Zn4InGaO7 (P63/mmc): calculated and measured properties

Lattice constant a
- calculated, r2SCAN: 3.279 Å
- calculated, PBEsol: 3.284 Å
- calculated, PBE: 3.325 Å
- experiment: 3.285 Å (single crystal, single-crystal XRD)
- experiment: 3.284 Å ((1,4)-type)

Lattice constant c
- calculated, PBEsol: 32.9 Å
- calculated, r2SCAN: 32.84 Å
- calculated, PBE: 33.3 Å
- experiment: 32.906 Å (single crystal, single-crystal XRD)